Na2[B(OH)4]Cl (P4/nmm): theory against experiment

Volume. Calculations give 10.43 Å³/atom with DFT-r2SCAN, 10.21 Å³/atom with r2SCAN+rVV10, 10.87 Å³/atom with SevenNet-l3i5 (machine-learned potential), 10.64 Å³/atom with DFT-HSE06, 10.42 Å³/atom with MACE-MPA-0+D3(BJ) (machine-learned potential), 10.35 Å³/atom with mBEEF and 10.38 Å³/atom with DFT-PBEsol. In the lab it is 10.64 Å³/atom (diffraction).

Lattice constant a. Calculations give 7.279 Å with DFT-HSE06, 7.22 Å with DFT-PBEsol and 7.222 Å with DFT-r2SCAN. Measurements give 7.26 Å (diffraction).

Lattice constant c. Calculations give 4.779 Å with DFT-PBEsol, 4.818 Å with DFT-HSE06 and 4.799 Å with DFT-r2SCAN. Measurements give 4.85 Å (teepleite) and 4.847 Å (diffraction).